Calculated properties

| crystal | symmetry | case | method | remark | result | observed |
|---|---|---|---|---|---|---|
| GeSi4C5 | I-4m2, no. 119 | - | vdW-DF-C09 | - | calculated energy band gap 1.3 eV | - |
| LuNbSe4 | P-6m2 | - | PBE | - | DOS within ~0.2 eV of E_F 1.059 states/eV per atom | - |
| InAlSe3 | Cm, no. 8 | - | r2SCAN | - | V/N 25 A^3/atom | - |
| VWS3Se | P3m1, no. 156 | - | rev-vdW-DF2 | - | formation energy -0.9 eV per atom | - |
| GeSi2N4 | R3m | +1.2% biaxial strain in the (11-20) plane | SevenNet-0 (machine-learned potential) | - | V/N 9 A^3/atom | - |
| SrFe3Ti4O12 | Im-3, no. 204 | - | PBE+U | - | unit-cell parameter a 7.580 angstrom | - |
| BaMgPt6O8 | Pm-3, no. 200 | - | MACE-MPA-0 (machine-learned potential) | - | formation energy -1.1 eV per atom | - |
| Hf2CSi | Imm2, no. 44 | - | PBEsol | - | V/N 14 A^3/atom | - |
| CdCl2 | R-3m, no. 166 | biaxial ε_∥ = +2%, (0001) plane | PBE+D3(BJ) | - | total (electronic + ionic) dielectric constant 7 | - |
| InAgAu2Sn2 | Immm, no. 71 | - | PBEsol | - | mass per unit volume 11.19 g/cc; average nearest-neighbor distance 2.848 angstrom; unit-cell parameter a 4.025 angstrom; cell length b 4.093 angstrom; lattice constant c 15.39 angstrom; mean distance d_avg of the 8 nearest atoms from the Ag site 2.896 angstrom | - |
| pyrite-type PdAs2 | - | - | PBE | - | V/N 19 A^3/atom | volume 17.87 Å³/atom (diffraction) |
| Ti4CrFe2Cu | R3m | - | r2SCAN | - | DOS within ~0.2 eV of E_F 0.777 states/eV per atom | - |
| Ag3In3Bi2 | Pm, no. 6 | - | r2SCAN | - | unit-cell parameter a 5.668 angstrom; cell length b 4.553 angstrom; lattice constant c 7.908 angstrom; mass per unit volume 9.074 g/cc; average nearest-neighbor distance 2.914 angstrom; angle β between the conventional lattice vectors a and c 103.1 ° | - |
| TiWSi4 | Amm2 | +1% uniaxial strain along [100] | PBEsol | - | V/N 14 A^3/atom | - |
| AuAg3 | P-6m2, no. 187 | - | AM05 | - | DOS within ~0.2 eV of E_F 0.279 states/eV per atom; average Fermi velocity 12.84 10⁵ m/s | - |
| K2TiCl6 | P2_1/c, no. 14 | - | r2SCAN | - | formation energy -2.1 eV per atom | K2TiCl6 (Fm-3m): formation enthalpy -1761 kJ/mol (powder, 298.15 K, National Bureau of Standards evaluation of thermochemical measurements) |
| Mg3H4O5 | P-3m1, no. 164 | uniaxial strain ε = -2% along [1-100] | PBEsol+D3 | - | reciprocal of the direction-averaged inverse hole effective mass 1.221 m_0 | - |
| NaNbO3 | R3m | - | HSE06 | - | calculated E_g^dir 4.838 eV | NaNbO3 (Pbcm): smallest direct gap 4.45 eV (295 K, spectroscopic ellipsometry) |
| SnSi7Ge8 | Pm | -2% biaxial strain in the (100) plane | PET-OMat-S (machine-learned potential) | - | strain energy E_s 8.641 meV/atom; average in-plane stress (σ_xx + σ_yy)/2 (tensile > 0) -3.021 GPa | - |
| TiAgAl | P3m1, no. 156 | keeping the TiCuAl lattice | PBE | - | average nearest-neighbor distance 2.717 angstrom; mean distance d_avg of the 12 nearest atoms from the Ag site 2.779 angstrom | - |
| Nb2VRe | P2/m | - | revPBE | doubtful: it includes the strain energy of another functional's geometry | formation energy -0.1 eV per atom | - |
| SrBaZr2O6 | P4/mmm | - | PBE | - | unit-cell parameter a 5.949 angstrom; lattice constant c 4.204 angstrom; mass per unit volume 5.619 g/cc; average nearest-neighbor distance 2.275 angstrom | - |
| Ba4ScSbTa2O12 | P4/mmm, no. 123 | uniaxial strain ε = +1% along [110] | SevenNet-0 (machine-learned potential) | - | V/N 15 A^3/atom | - |
| Zr2TiVC4 | Pmmm, no. 47 | - | SevenNet-l3i5 (machine-learned potential) | without LO-TO splitting | highest Γ-point phonon frequency 718 cm⁻¹ | - |
| Sr2TiN2Br2 | I4/mmm, no. 139 | - | SevenNet-0 (machine-learned potential) | doubtful: it relaxed to a cell whose proportions differ from the given one's by over 8% | K_0 28 GPa | - |
| BaSrOS | P4/mmm, no. 123 | - | PBE | - | isotropic shear modulus μ (Hill approximation) 33.82 GPa; Hill Young's modulus E_H 83.76 GPa; C11 108.5 GPa; C12 41.32 GPa; C13 22.69 GPa | - |
| PtPdTe4 | C2/m | +0.8% biaxial strain in the (001) plane | optB88-vdW | - | DOS within ~0.2 eV of E_F 0.453 states/eV per atom | - |
| Sr4V2O9 | P63/m | - | PBE+U | - | unit-cell parameter a 5.758 angstrom; lattice constant c 15.64 angstrom | - |
| InSbS3 | - | two-dimensional crystal, keeping the BiSbS3 lattice | PBEsol | - | average nearest-neighbor distance 2.648 angstrom; distance between the outermost atomic planes 5.983 angstrom; mean distance d_avg of the 6 nearest atoms from the In site 2.691 angstrom | - |
| CaHg2ZrS4 | Pc, no. 7 | - | PBEsol | - | V/N 23 A^3/atom | - |
| LiO4I | I4_1/a, no. 88 | - | PBE | - | total (electronic + ionic) dielectric constant 6 | - |
| Mo7CrN8 | Pmm2, no. 25 | biaxial ε_∥ = +2.4%, (001) plane | r2SCAN | - | calculated energy band gap 0.0 eV | - |